Simulation summary

r2SCAN meta-GGA predicts that the (10-10) surface of LiC6 (P6/mmm) (14.9 Å film) (remark: doubtful: it includes the strain energy of another functional's geometry) has a surface energy γ of 4.01 J/m².

DFT (PBEsol) gives zinc-blende ScN (F-43m) an average volume per atom of 14.2 A^3/atom. In the lab, ScN (Fm-3m) shows a volume of 10.94 Å³/atom (diffraction).

DFT (PBEsol) gives a neutral arsenic-site vacancy (V<sub>As</sub>) in NiAs-type aluminium arsenide (P6<sub>3</sub>/mmc) (supercell of 72 atoms) (remark: doubtful) a density of states within about 0.4 eV of the Fermi energy of 0.190 states/eV per atom.

DFT-LDA predicts that the (11-20) surface of PtSeTe (P3m1) (5.9 Å film) has a WF of 5.47 eV.

r2SCAN+D4 gives an atomically thin sheet of diindium pentatelluride (Cmc2<sub>1</sub>) (2L) an ionization potential of 5.16 eV.

optB88-vdW gives the NiPtTe<sub>2</sub>(10-10) surface (P-3m1) (7.2-Å-thick slab) a WF of 4.64 eV.

DFT-LDA predicts that the Pd<sub>2</sub>SiGe(010) surface (Pmc2<sub>1</sub>) (12.3-Å-thick slab) has a density of states within about 0.2 eV of the Fermi energy of 0.411 states/eV per atom.

DFT (PBE) predicts that the Ni3Sn-type InTi<sub>3</sub>(0001) surface (4.7-Å-thick slab) has a WF of 4.25 eV.